Simulation summary

CdHgV2O6 [P1] was studied in AM05, where its calculated band gap equals 1.41 eV. MgY2Ni4Si3 [P-4m2] (+1.5% biaxial strain in the (110) plane, other dimensions held) was studied in HSE12, where its calculated band gap equals 0.00 eV. Within hybrid DFT (HSE06), InGaB2As4 [Cm] (under 5 GPa pressure) is found to have a calculated band gap of 0.82 eV. BiSeI [P21/m] ((100) in-plane biaxial strain of +0.5%) was studied in LAK, where its calculated band gap equals 1.78 eV. In the lab, unstrained BiSeI (Pnma) shows an optical gap of 1.3 eV (light polarised E parallel to c). ordered Hg0.5Zn0.5Se [P-4m2] (Pm configuration, 67% heteroatomic pairs) was studied in SCAN0, where its calculated band gap equals 1.67 eV. Within TASK, LaYbH2O4 [Pm] (remark: 4f levels left out) is found to have a calculated band gap of 5.80 eV. Within DFT-LDA, K3Mg2F7 [I4/mmm] ((001) in-plane biaxial strain of -2%) is found to have a calculated band gap of 6.71 eV. Within HSEsol, AlGaNAs [Pmm2] (Pmm2 configuration, 67% heteroatomic pairs) is found to have a calculated band gap of 0.00 eV. C8H4N2S2 [P21/c] (under 3 GPa pressure) was studied in r²SCAN+D4, where its calculated band gap equals 2.82 eV. CsHgNO3Cl2 [P63/mmc] was studied in CAM-B3LYP, where its calculated band gap equals 8.35 eV. Experimentally, it has a band gap of 3.1 eV. HfSn2SSe5 [P3m1] (uniaxial strain ε = -1.5% along [1-100]) was studied in HSE06+D3, where its calculated band gap equals 1.23 eV. MnGeSe4 [C2/m] (ISPIN = 1) was studied in DFT-LDA, where its calculated band gap equals 0.00 eV. Within mBEEF, C3H3N7O3 [P-1] is found to have a calculated band gap of 3.36 eV. Within hybrid DFT (HSE06), RbTlZn2P2 [P-3m1] is found to have a calculated band gap of 1.10 eV. Within hybrid DFT (HSE06), LuGaB2O6 [R-3] ((0001) in-plane biaxial strain of -3%) is found to have a calculated band gap of 6.86 eV. Within DFT (PBEsol), YAl3B2N6 [P3m1] (at 10 GPa) is found to have a calculated band gap of 1.64 eV.